We ran GGA-PBEsol on a CuTi(11-20) slab (#187) (thickness t = 6.6 Å) and found that its work function Φ is 3.63 eV.

We ran GGA-PBEsol on the (100) surface of NaZnSb (P4/nmm) (6.6 Å film) and found that its work function Φ is 3.51 eV.

We ran GGA-PBEsol on a FeCo(010) slab (#65) (thickness t = 16.0 Å) and found that its work function Φ is 5.05 eV.

When a L10 GaMn(110) slab (#123) (thickness t = 11.3 Å) is calculated with GGA-PBEsol, the work function Φ is 4.61 eV.

We ran rev-vdW-DF2 on a sheet of FeC2N2S2 (C2/m) (1 layer) and found that its work function Φ is 5.27 eV.

When a RuSeTe(100) slab (#31) (thickness t = 5.9 Å) is calculated with RPBE, the work function Φ is 4.46 eV.

When the (100) surface of VIr3 (I4/mmm) (9.5 Å film) is calculated with optB88-vdW, the work function Φ is 4.60 eV.

We ran WC on the (010) surface of NbW (Cmmm) (9.0 Å film) and found that its work function Φ is 4.69 eV.

When an Au2Mn(001) slab (#139) (thickness t = 12.9 Å) is calculated with GGA-PBE, the work function Φ is 4.79 eV.

When a dhcp aluminium(0001) slab (thickness t = 11.8 Å) is calculated with GGA-PBEsol, the work function Φ is 4.11 eV. In experiments on Al (Fm-3m), the work function is 4.2 eV (approximate).

When a (001)-oriented film of titanium monosilicide (around 10 angstroms thick, outermost silicon swapped out for platinum) is calculated with GGA-PBE, the work function Φ is 4.39 eV.

When an isolated sheet of Cr3VO4Cl4 is calculated with GGA-PBE (remark: doubtful), the work function Φ is 5.54 eV.

We ran PBE+D3(BJ) on an isolated sheet of Al2CuS4 (#160) (1-layer-thick film) (remark: doubtful) and found that its work function Φ is 6.57 eV.

We ran r²SCAN+D3(BJ) on a (001) film of CaSi (about 8 Å thick, with La for the outermost Ca) and found that its work function Φ is 2.47 eV.

When the (001) surface of Pt2Mo-type MoNi2 (Immm) (15.2 Å film) is calculated with GGA-PBE, the work function Φ is 5.11 eV.

When the (10-10) face of fully lithiated graphite (LiC6) (thickness t = 7.5 Å) is calculated with GGA-PBEsol, the work function Φ is 5.58 eV.

When the (010) surface of C54 TiGe2 (Fddd) (8.5 Å film) is calculated with DFT-LDA, the work function Φ is 4.67 eV.

When a (001)-oriented film of FeMo2 (around 13 Å thick, {110} surface in the parent cubic setting) is calculated with GGA-PBE, the work function Φ is 4.91 eV.

When an InYN2(110) slab (#123) (thickness t = 4.8 Å) is calculated with vdW-DF-cx, the work function Φ is 3.53 eV.

When the (10-11) surface of Fe2O3 (R-3c) (5.8 Å film) is calculated with GGA-PBEsol, the work function Φ is 5.20 eV. Experimentally, Fe2O3 (γ, spinel type, Fd-3m) has a work function of 3.9 eV.

When a (010)-oriented film of NbTiO4 (thickness ≈ 10 Å, indexed as {110} in the underlying tetragonal cell, Se substituted for the outermost O) is calculated with PW91, the work function Φ is 4.60 eV.

When a (11-20)-oriented film of palladium monotelluride (thickness ≈ 10 Å) is calculated with GGA-PBE, the work function Φ is 4.69 eV.

We ran GGA-PBEsol on a NbVO4(100) slab (#113) (thickness t = 4.7 Å) and found that its work function Φ is 5.06 eV.

When the (010) surface of Hf2ZrTi2N5 (Imm2) (8.8 Å film) is calculated with DFT-LDA, the work function Φ is 2.53 eV.

We ran DFT-LDA on an isolated sheet of SnTiS4 (#12) (2-layer-thick film) and found that its work function Φ is 6.52 eV.

When the (110) surface of rock-salt LuS (Fm-3m) (5.6 Å film) is calculated with PBE+D3(BJ), the work function Φ is 3.12 eV.

We ran GGA-PBEsol on a C49 zirconium disilicide(110) slab (thickness t = 10.7 Å) and found that its work function Φ is 3.17 eV. When ZrSi2 (Cmcm) is measured, the work function is 3.95 eV.

We ran rev-vdW-DF2 on an isolated sheet of ZrHfSe2Te2 (#8) (1-layer-thick film) and found that its work function Φ is 4.99 eV.

We ran GGA-PBE on the (11-20) surface of CoNiSi4 (R-3m) (7.6 Å film) and found that its work function Φ is 4.94 eV.

When a neutral Se vacancy in a sheet of TiSe2 (36-atom cell) is calculated with GGA-PBE, the work function Φ is 5.19 eV.

When the (001) surface of rock-salt HfC (Fm-3m) (11.6 Å film) is calculated with rVV10, the work function Φ is 4.38 eV. In the lab, HfC (Fm-3m) shows a work function of 4.63 eV.

When an AlNaGe(100) slab (#129) (thickness t = 10.5 Å) is calculated with r²SCAN, the work function Φ is 3.55 eV.